DFT results

AgGaSeTe (R3m) was studied in PBE+D3(BJ), where its V/N equals 25 Å³/atom.
PtBrCl (#9) was studied in DFT-LDA, where its V/N equals 22 Å³/atom.
Hg2MgZn3Se6 (P1) (P1 order with 43% unlike pairs) was studied in PET-MAD-S 1.6 (machine-learned potential), where its V/N equals 25 Å³/atom.
Within EAM (force field), NiFe (#69) is found to have a V/N of 11 Å³/atom. Measurements on NiFe (P4/mmm) find a volume of 11.49 Å³/atom (diffraction).
Within PET-OMAD-S+D3(BJ) (machine-learned potential), AsPSeTe2 (#160) is found to have a V/N of 23 Å³/atom.
Within SevenNet-0 (machine-learned potential), Co3Cu4Ga (#156) is found to have a V/N of 12 Å³/atom.
cubic perovskite barium plumbate was studied in DFT (PBE), where its V/N equals 16 Å³/atom. As measured, BaPbO3 (C2/m) has a volume of 15.47 Å³/atom (diffraction).
ZrTi3Si8 (Amm2) (+0.75% uniaxial strain along [100]) was studied in DFT (PBEsol), where its V/N equals 15 Å³/atom.
Within RPBE, fluorite-type PtSn2 is found to have a V/N of 24 Å³/atom. Measurements on it find a volume of 22.25 Å³/atom (diffraction).
Within PBE+U, Co5PdO8 (R-3m) is found to have a V/N of 11 Å³/atom.
CdI2-type FeBr2 (P-3m1) (+1% uniaxial strain along [11-20]) was studied in DFT-LDA, where its V/N equals 23 Å³/atom. In the lab, unstrained FeBr2 (P-3m1) shows a volume of 25.63 Å³/atom (293 K, diffraction).
Pb3SSeTe (#107) was studied in PET-OMat-S (machine-learned potential), where its V/N equals 31 Å³/atom.